Calculated properties

crystal & space group & system & functional & remark & result & observed \\
\hline
tetragonal Co$_2$Fe$_4$MnPt & I4/mmm & - & r2SCAN & - & volume 12.5 Å³/atom & - \\
tetragonal BrClLa$_2$O$_8$Sb$_4$ & I4/mmm & - & MACE-MPA-0 (machine-learned potential) & - & formation energy -2.10 eV/atom & - \\
tetragonal CoNi$_4$ & I4/m & +4.5% shear, axes [110] and [001] & HSE06 & - & magnetic moment 1.05 μB/atom & - \\
monoclinic Cd$_5$MgSe$_3$Te$_3$ & Pm & - & HSE06 & - & formation energy -0.75 eV/atom & - \\
rock-salt MgS & Fm-3m & - & MS1 & - & volume 17.6 Å³/atom & volume 17.61 Å³/atom (diffraction) \\
rhombohedral Co$_2$Ru$_3$Si$_5$ & R-3m & - & PBEsol & - & density 7.930 g/cm³; mean distance to the nearest neighbour 2.461 Å; lattice constant a 4.045 Å; lattice constant c 24.89 Å; mean distance from the Si site to its first shell of neighbours 2.570 Å & - \\
C6H2Cl2O4 & P21/c & at 3 GPa & PET-OMat-S+D3(BJ) (machine-learned potential) & without LO-TO splitting & highest zone-center phonon 2774 cm-1 & - \\
monoclinic BeCuGaSe$_3$ & Cc & - & PBEsol & - & electron effective mass 0.12 m_e & - \\